First-principles data

r²SCAN run on cubic KAuF4 (space group Pm-3m) finished: volume = 23.4 Å³ per atom [expt.: KAuF4 (I4/mcm): volume = 17.01 Å³/atom (diffraction)]
PBE run on rhombohedral Sr7LaAs6 (space group R3) finished: volume = 30.4 Å³ per atom
r²SCAN+rVV10 run on triclinic K2SbAs3Te2 (space group P-1) finished: volume = 32.6 Å³ per atom
r²SCAN+rVV10 run on triclinic TlSbTe2 (space group P-1) finished: volume = 33.8 Å³ per atom [expt.: TlSbTe2 (R-3m): volume = 32.93 Å³/atom (diffraction)]
r²SCAN+D4 run on triclinic HS3Cl3F2 (space group P1), NSP calculation finished: volume = 22.4 Å³ per atom
r²SCAN+U run on monoclinic Cs2CoO3 (space group Cm) finished: volume = 22.8 Å³ per atom
r²SCAN run on Lu2CO (space group R-3m) finished: volume = 14.1 Å³ per atom
PBE run on MnCuP (space group Pnma) finished: volume = 12.7 Å³ per atom
HSE06 run on Cs3TaSe4 (space group Pnma) finished: volume = 41.2 Å³ per atom
r²SCAN run on trigonal SrCd2As2 (space group P-3m1) finished: volume = 25.9 Å³ per atom
r²SCAN run on monoclinic K9V2P4F5 (space group Cm) finished: volume = 25.7 Å³ per atom
r²SCAN run on tetragonal Ba2LaBiO6 (space group I4/m) finished: volume = 17.0 Å³ per atom
r²SCAN run on rhombohedral BaSrTh2O6 (space group R32) finished: volume = 17.9 Å³ per atom
r²SCAN run on NaHgSb (space group P4/nmm) finished: volume = 27.8 Å³ per atom
r²SCAN+rVV10 run on stannite-type CuZn2InSe4 finished: volume = 23.3 Å³ per atom
r²SCAN+rVV10 run on hexagonal Cs3GaTe3 (space group P-62m) finished: volume = 47.9 Å³ per atom